RbBF4 [I-42m]
functional: r2SCAN+rVV10
volume: 17.0 Å³ per atom
measured: RbBF4 (Pnma): volume = 15.61 Å³/atom (diffraction)

PbGe4SiTe6 [P3m1]
functional: r2SCAN+rVV10
energy of formation: -0.05 eV per atom